| Compound | Space group | Case | Functional | Remark | Result | observed |
|---|---|---|---|---|---|---|
| HfGe | Fm-3m, #225 | - | GGA-PBEsol | - | formation energy -0.6 eV/atom | - |
| ordered Hf0.5Zr1.5O | C2/m, #12 | - | SevenNet-0 (machine-learned potential) | doubtful: it relaxed to a cell whose proportions differ from the given one's by over 8% | vt (polycrystal) 2.398 km s⁻¹; Debye temperature derived from elastic moduli 316.4 K | - |
| RuGa2 | P4/mmm, #123 | - | HISS | - | density of electronic states g(E) within roughly 0.4 eV on either side of the Fermi level 0.273 states/eV per atom; highest Gamma-point phonon wavenumber of the calculated cell 328.6 cm-1 | - |
| Rb2LiSb | F-43m | - | GGA-PBEsol | - | theoretical band gap 1.0 eV | - |
| aluminum phosphide | I4mm, #107 | - | GGA-PBEsol | - | density of electronic states g(E) within roughly 0.2 eV on either side of the Fermi level 0.302 states/eV per atom; mean Fermi speed 6.616 10⁵ m/s; GH 40.50 GPa; modulus of elasticity (Hill average) 105.2 GPa; c11 164.5 GPa; c12 117.4 GPa | - |
| Ir7In | Fm-3m, #225 | - | r²SCAN+rVV10 | - | density of electronic states g(E) within roughly 0.2 eV on either side of the Fermi level 0.687 states/eV per atom | - |
| ordered PdIn0.5Al0.5 | P4/mmm, #123 | - | TPSS | - | density of electronic states g(E) within roughly 0.2 eV on either side of the Fermi level 0.326 states/eV per atom; mean Fermi speed 8.738 10⁵ m/s | - |
| HfNb2C2 | Immm | - | r²SCAN | - | density of electronic states g(E) within roughly 0.2 eV on either side of the Fermi level 0.286 states/eV per atom | - |
| InB2AsSb2 | P3m1, #156 | - | BEEF-vdW | without LO-TO splitting | maximum zone-center phonon frequency (no LO-TO splitting) 583 cm-1 | - |
| La3Au3Sb2AsH3 | R3, #146 | - | DD-r²SCANH | - | theoretical band gap 0.7 eV | - |
| SrPb5Se6 | C2/m, #12 | P = 1.5 GPa | GGA-PBEsol | - | min. optical phonon freq. at Γ (imag. as negative) 47.76 cm-1 | - |
| Pb4ZnSe2Te3 | R3m, #160 | using the Pb4CdSe2Te3 cell parameters | HSE | - | theoretical band gap 1.0 eV | - |
| Li2BaHfO4 | I-42m | - | GGA-PBEsol | - | electron effective mass 0.55 m_e | - |
| SrCaGe2TeS3 | Pm | - | r²SCAN | - | crystal density 3.902 g/cm3; average nearest-neighbor distance ⟨dNN⟩ 2.627 Å; unit-cell edge length a 7.320 Å; cell length b 4.073 Å; lattice parameter c 7.492 Å; β (conventional cell) 108.9 deg | - |
| W2PtPd3 | Pmm2, #25 | - | PET-MAD-S 1.6 (machine-learned potential) | - | GH 102.2 GPa; modulus of elasticity (Hill average) 268.5 GPa; polycrystalline Poisson's ratio ν (Hill average) 0.314; polycrystalline longitudinal sound velocity 4.814 km s⁻¹; vt (polycrystal) 2.505 km s⁻¹; Debye temperature derived from elastic moduli 338.4 K | - |
| Hf8CN | Fm-3m, #225 | - | OFR2 | - | cell volume per atom 18 A^3/atom | - |
| BaMgAsH | P4/nmm | - | HSE | - | c13 25.21 GPa; c33 45.21 GPa; c44 27.94 GPa; polycrystalline Poisson's ratio ν (Hill average) 0.220; polycrystalline longitudinal sound velocity 4.159 km s⁻¹; vt (polycrystal) 2.493 km s⁻¹ | - |
| Ir4Bi4TeSe3 | R3 | - | optB88-vdW | - | direction-averaged hole mass mh (harmonic mean) 0.352 m_e; GH 63.40 GPa; modulus of elasticity (Hill average) 158.7 GPa; c11 191.0 GPa; c12 65.37 GPa | - |
| KLiMgSe2 | I-4m2, #119 | - | vdW-DF-cx | - | min. optical phonon freq. at Γ (imag. as negative) 70.88 cm-1 | - |
| Hf3VP4 | P3m1, #156 | using the Hf3TiP4 cell parameters | PBEsol+DMFT | - | theoretical band gap 0.0 eV | - |
| Mo2Ru3Ag2Rh | Amm2 | on the lattice of Mo2Ru3Ir2Rh | r²SCAN | - | density of electronic states g(E) within roughly 0.2 eV on either side of the Fermi level 0.662 states/eV per atom | - |
| Sb3Al2N5 | I-4m2, #119 | using the In3Al2N5 cell parameters | PET-OMat-S (machine-learned potential) | without LO-TO splitting | maximum zone-center phonon frequency (no LO-TO splitting) 747 cm-1 | - |
| Rh2Sn3Pb | Fmm2, #42 | - | PET-OMat-S (machine-learned potential) | without LO-TO splitting | maximum zone-center phonon frequency (no LO-TO splitting) 206 cm-1 | - |
| lithium indium oxide | R-3m, #166 | - | RPA@r²SCAN | - | formation energy -2.0 eV/atom | - |
| KPN2 | Fd-3m, #227 | - | PET-MAD-S 1.6 (machine-learned potential) | - | GH 113.7 GPa; modulus of elasticity (Hill average) 282.3 GPa; c11 264.3 GPa; c12 140.7 GPa; c44 170.9 GPa; polycrystalline Poisson's ratio ν (Hill average) 0.241 | - |
| MnCr2S4 | P-1 | - | PBEsol+DMFT | - | theoretical band gap 0.6 eV | - |
| 2H-NbS2 | P63/mmc | +1.2% biaxial strain in the (0001) plane | BEEF-vdW | without LO-TO splitting | maximum zone-center phonon frequency (no LO-TO splitting) 374 cm-1 | unstrained NbS2 (3-layer polytype, R3m): highest zone-centre phonon = 450 cm⁻¹ (Raman spectroscopy) |
| Ag2SiS3 | C2/c, #15 | - | HSE | - | theoretical band gap 2.0 eV | - |
| Be2Cd2ZnTe5 | R3m, #160 | - | PET-OMat-S+D3(BJ) (machine-learned potential) | - | bulk modulus 48 GPa | - |
| SnGe3Si6 | I-4m2 | - | GFN1-xTB (tight binding) | - | GH 34.23 GPa; modulus of elasticity (Hill average) 89.49 GPa; c11 131.0 GPa; c12 41.46 GPa; c13 60.44 GPa; c33 109.4 GPa | - |
| AuO2F6 | P-1, #2 | P = 1 GPa | r²SCAN+rVV10 | - | maximum spin magnetic moment on a single atom 0.336 μB | - |
| molybdenum | Ibam, #72 | - | HSE | - | density of electronic states g(E) within roughly 0.2 eV on either side of the Fermi level 0.857 states/eV per atom | - |